Calculated properties

Ba3Y (P-6m2) by DFT (PBEsol) => volume 46.8 Å^3/atom
Sb₂Se₂Te (R3m), uniaxially strained by -1.2% along [11̄00] by rVV10 => volume 29.9 Å^3/atom; vs experiment: unstrained Sb2Se2Te (R3m): volume = 28.79 Å³/atom (diffraction)
HfV₃N₄ (I4/mmm) by DFT (r2SCAN) => volume 9.5 Å^3/atom
RbCaSbCl₆ (P312) by DFT (r2SCAN) => volume 34.1 Å^3/atom